Simulation summary

formula, space group, case, method, result, experimental value
In12Ga4BiP15, P-4m2, -, G0W0 with spin-orbit coupling, calculated band gap 1.06 eV, -
TlTiS4 (thallium titanium sulfide), "P2_1/c, No. 14", -, r2SCAN+rVV10, net magnetic moment 0.00 μB per atom, -
HgSe (mercury selenide), "C2/c, No. 15", -, r2SCAN+rVV10, bulk modulus 23 GPa, "HgSe (zinc blende, F-43m): bulk modulus = 51.6 GPa (high-pressure elastic constant measurement)"
LaPtGa2 intermetallic, "Cmcm, No. 63", -, DFT-r2SCAN, net magnetic moment 0.00 μB per atom, -
SrMg5Sn3N8 (strontium magnesium tin nitride), "P1, No. 1", -, DFT-r2SCAN, volume 15.3 Å³ per atom, -
Sn5As6 (tin arsenide), "P-3m1, No. 164", -, DFT-r2SCAN, volume 26.2 Å³ per atom, -
ZrSn3O8 (zirconium tin oxide), "P2_12_12, No. 18", -, DFT-PBEsol, net magnetic moment 0.00 μB per atom, -
As4BeGa2Si, "I-4, No. 82", -, DFT-r2SCAN, density 4.77 g/cm³; energy above competing phases 4 meV/atom; cohesive energy 3.57 eV/atom, -
AgAlF8 (silver aluminum fluoride), "C2/m, No. 12", no spin, r2SCAN+rVV10, volume 13.0 Å³ per atom, -
pyrite-type magnesium ditelluride, -, -, DD-r2SCANH with spin-orbit coupling, excess of the least direct gap over the band gap by DD-r2SCANH 0.00 eV, -
KVO2(OH)2 (potassium dihydrogen vanadate), "P2_12_12_1, No. 19", start: r²SCAN, GW (G0W0 from r2SCAN), calculated band gap 6.75 eV, -
La3YSi4O14, P1, -, DFT-r2SCAN, shear modulus 46 GPa; Young's modulus 121 GPa, -